Calculated properties

| Crystal | Symmetry | System | Functional | Remark | Result | experimental value |
|---|---|---|---|---|---|---|
| K₂TeCl₆ (potassium hexachlorotellurate) | #225 | - | DFT (PBE) | doubtful: it includes the strain energy of another functional's geometry | heat of formation -1.22 eV/atom | - |
| In₃Ga₃P₅As | #8 | 1/1 superlattice | DFT (PBEsol) | - | crystallographic density D_x 4.692 g/cm³; mean nearest-neighbour distance 2.408 Å; a-axis lattice constant 6.969 Å; unit-cell edge length b 12.07 Å; c-axis length 6.987 Å; lattice angle β of the conventional cell 109.4 deg | - |
| ordered Ga₀.₅Al₀.₅N | #156 | - | RPBE | - | computed band gap E_g 3.10 eV | - |
| BiSbSe₃ | - | freestanding sheet, bilayer, parallel stacking, Se over Sb | PBE+D3(BJ) | - | binding energy per unit area between the two layers 0.344 J/m^2 | - |
| ordered Mo₀.₅W₀.₅SSe | #187 | 1/1 superlattice | GW (G0W0 from PBE) | - | computed band gap E_g 1.06 eV | Mo0.5W0.5SSe (alloy, P63/mmc): optical gap 1.74 eV (nanostructure, UV-Vis absorbance) |
| Ba₂ZrPbO₆ | #123 | 1/1 superlattice | DFT (PBE) | - | heat of formation -2.47 eV/atom | - |
| WSSe | - | freestanding sheet | DFT (LDA) | doubtful: it includes the strain energy of another functional's geometry | heat of formation -0.76 eV/atom | - |
| CoNiAg₂Cu₄ | #123 | 1/1 superlattice | EAM (force field) | not the ground state | V/N 13.3 A^3/atom | - |
| B₂PSb | #160 | - | DFT (PBEsol) | - | crystallographic density D_x 4.952 g/cm³; mean nearest-neighbour distance 2.026 Å; a-axis lattice constant 3.452 Å; c-axis length 16.99 Å; average distance between P and its 4 nearest neighbours 2.042 Å | - |
| Si₃CSn₂ | #8 | - | MACE-MPA-0 (machine-learned potential) | - | V/N 19.4 A^3/atom | - |
| ordered Ba₀.₅Sr₀.₅TiO₃ | #123 | 1/1 superlattice | DFT (r2SCAN) | - | V/N 12.3 A^3/atom | - |
| CaAlIn | #74 | 1/1 superlattice | DFT (r2SCAN) | - | average distance between In and its 6 nearest neighbours 2.968 Å | - |
| Ti6AlInC2 | Pmma | 2 + 2 superlattice | DFT (LDA) | doubtful: it includes the strain energy of another functional's geometry | heat of formation -0.65 eV/atom | - |
| SnSTe | - | freestanding sheet | r2SCAN+rVV10 | doubtful | workfunction 5.69 eV | - |
| ordered ZnTe₀.₂₅S₀.₂₅Se₀.₅ | #156 | 2/2 superlattice | DFT (r2SCAN) | - | CBM effective mass 0.15 m₀ | - |
| Ir₂Cu₃Ni₃ | #10 | 1/1 superlattice | PET-OMat-S (machine-learned potential) | - | heat of formation 0.08 eV/atom | - |
| In2AlGaAsSb3 | Pmm2 | 1 + 1 superlattice | DFT (PBE) | - | computed band gap E_g 0.00 eV | - |
| Bi₂Se₃ (bismuth selenide) | - | freestanding sheet, two stacked monolayers, same orientation, selenium above deeper-lying selenium | PBE+D3 | - | valence band maximum below the vacuum level 5.64 eV | - |
| TiTaWVC₂ | #6 | 2/2 superlattice | DFT (PBE) | doubtful: the average over energy may be far from the value at the Fermi level itself, and can even change the other way | density of electronic states g(E) within roughly 0.4 eV on either side of the Fermi level 0.469 states/eV per atom | - |
| Sr₂SeSO₆ | #6 | 1/1 superlattice | DFT (PBEsol) | doubtful | hole conductivity effective mass (directional harmonic mean) 2.719 m₀ | - |
| TiTaMo2 | C2/m | - | r2SCAN+SOC | - | density of electronic states g(E) within roughly 0.4 eV on either side of the Fermi level 0.997 states/eV per atom | - |
| ordered FeSe₀.₅Te₀.₅ | #187 | - | DFT (r2SCAN) | - | magnetic moment per atom 1.36 μB per atom | - |
| Cd₂AsI | - | freestanding sheet, double layer, 180° relative rotation, I facing a hollow of the other layer | PET-OMat-S+D3(BJ) (machine-learned potential) | - | binding energy per unit area between the two layers 0.272 J/m^2 | - |
| VSSe | - | freestanding sheet, 180°-twisted bilayer, Se-on-V stacking | DFT (LDA) | - | density of electronic states g(E) within roughly 0.2 eV on either side of the Fermi level 0.837 states/eV per atom; largest single-site spin moment (m_max) 0.000 μ_B | - |